{"formula": "W3MoS8", "sg": "P-6m2", "case": "Ta substituting for W (site 1 of 2), 16.7% Ta", "xc": "PBE+D3(BJ)", "length of lattice vector a [Å]": 3.171, "c [Å]": 24.14, "average of the 6 shortest interatomic distances from the doping site [Å]": 2.439, "relative change in volume per atom [%]": 0.853}
{"formula": "Heusler TiCo2Sn", "sg": "Fm-3m", "case": "neutral Sn_{Ti} defect, 32-atom cell, μi = μi(pure element)", "xc": "r2SCAN+rVV10", "remark": "doubtful: it includes the strain energy of another functional's geometry", "defect formation enthalpy ΔHf [eV]": 2.81}
{"formula": "(110)-oriented KNaH2 surface", "sg": "P4/mmm", "case": "slab thickness = 10.3 Å", "xc": "LDA", "IP [eV]": 3.89}
{"formula": "vanadium disulfide (VS2)", "sg": "P-3m1", "lab value": "a = 3.22, c = 5.75 Å", "xc": "PBE+D3(BJ)", "length of lattice vector a [Å]": 3.139, "c [Å]": 5.608, "ρ [g/cm3]": 3.994, "average nearest-neighbor distance [Å]": 2.331, "average interlayer distance d [Å]": 5.608}
{"formula": "(010)-oriented cubic palladium diselenide surface", "case": "slab thickness = 6.3 Å", "xc": "LDA", "remark": "doubtful: it includes the strain energy of another functional's geometry", "surface formation energy [J/m^2]": 0.60}
{"formula": "La3CuGeSe7", "sg": "P6_3", "case": "As_{Se} defect (site 1 of 3), site fraction 1/14", "xc": "GGA-PBEsol", "substitution energy E_sub [eV]": 2.03}
{"formula": "silicon dioxide (SiO2)", "case": "slab model of the (010) surface, ca. 9 Å thick", "xc": "GGA-PBE", "IP [eV]": 6.61}
{"formula": "2H-silicon carbide", "sg": "P6_3mc", "case": "at a (0001) biaxial strain of -0.75%", "lab value": "unstrained SiC (2H (wurtzite), P63mc): a = 3.08, c = 5.05 Å", "xc": "r²SCAN", "length of lattice vector a [Å]": 3.052, "c [Å]": 5.055}
{"formula": "AlIn3AsSb3", "sg": "R3m", "xc": "GGA-PBEsol", "Hill-averaged shear modulus GH [GPa]": 22.22, "Hill Young's modulus EH [GPa]": 57.53, "highest Γ-point phonon frequency of the simulation cell [1/cm]": 303.5, "mixing energy relative to Al4AsSb3 and In4AsSb3 in the P-43m structure [meV atom⁻¹]": 5.790}
{"formula": "TaNbN2", "case": "slab model of the (10-10) surface, ca. 10 Å thick", "xc": "GGA-PBE", "electron work function [eV]": 4.16}
{"formula": "(100)-oriented CuIn2PS2 surface", "sg": "I-4m2", "case": "slab thickness = 8.0 Å", "xc": "PET-MAD-S 1.6 (machine-learned potential)", "surface formation energy [J/m^2]": 0.60}
{"formula": "indium (In)", "case": "slab model of the (001) surface, ca. 11 Å thick", "xc": "GGA-PBEsol", "electron work function [eV]": 4.11}
{"formula": "(100)-oriented TiZr surface", "sg": "Pmmn", "case": "slab thickness = 10.7 Å", "xc": "GGA-PBEsol", "surface formation energy [J/m^2]": 1.80}
{"formula": "(11-20)-oriented VSiC2 surface", "sg": "P3m1", "case": "slab thickness = 4.7 Å", "xc": "GGA-PBE", "density of states within about 0.2 eV of the Fermi energy [states/eV per atom]": 0.398}
{"formula": "CoNi2Si6", "sg": "I4/mmm", "case": "(100) surface, 3.8 Å film", "xc": "PW91", "remark": "doubtful: it includes the strain energy of another functional's geometry", "surface formation energy [J/m^2]": 1.47}
{"formula": "Si2COS", "sg": "Cc", "xc": "SevenNet-l3i5 (machine-learned potential)", "ΔEf [eV/atom]": -0.88}
{"formula": "(010)-oriented WMo2 surface", "sg": "Fmmm", "case": "slab thickness = 11.1 Å", "xc": "MACE-MPA-0 (machine-learned potential)", "surface formation energy [J/m^2]": 2.94}
{"formula": "ZrTiSnSiO8", "sg": "I-4m2", "xc": "SevenNet-0 (machine-learned potential)", "V/N [A^3/atom]": 11.9}
{"formula": "Al2SeS", "case": "As_{Se} defect in a sheet, site fraction 1/9", "xc": "HSE06@PBE", "computed largest gap near EF [eV]": 1.255, "computed energy of the lowest unoccupied state relative to the highest occupied state [eV]": 1.006, "highest spin moment of any atom [μ_B]": 0.194}
{"formula": "AgReO4", "sg": "I41/a", "lab value": "a = 5.366, c = 11.845 Å (powder XRD), density = 7.05 g/cm³ (298 K)", "xc": "r²SCAN", "length of lattice vector a [Å]": 5.361, "c [Å]": 11.57, "ρ [g/cm3]": 7.151, "average nearest-neighbor distance [Å]": 1.875, "minimum interatomic distance [Å]": 1.751}
{"formula": "NbWCN", "sg": "Pmm2", "xc": "GGA-PBE", "length of lattice vector a [Å]": 2.863, "unit cell dimension b [Å]": 2.945, "c [Å]": 5.118}
{"formula": "CuGaPCl", "sg": "R3m", "xc": "SevenNet-l3i5+D3(BJ) (machine-learned potential)", "elastic stiffness coefficient c44 [GPa]": 20.14, "ν_VRH": 0.317, "longitudinal sound velocity vl (polycrystalline) [km s⁻¹]": 4.787, "S-wave velocity of the polycrystalline material [km s⁻¹]": 2.476, "Debye temperature (elastic) [K]": 305.9}
{"formula": "SnSb2Se2Te2", "sg": "R3m", "case": "2D form, 1 monolayer", "xc": "PBE+D3(BJ)", "hole eff. mass (directional harmonic avg.) [m₀]": 0.210}
{"formula": "TaNbP2O10", "sg": "P4mm", "xc": "PW91", "ΔEf [eV/atom]": -2.57}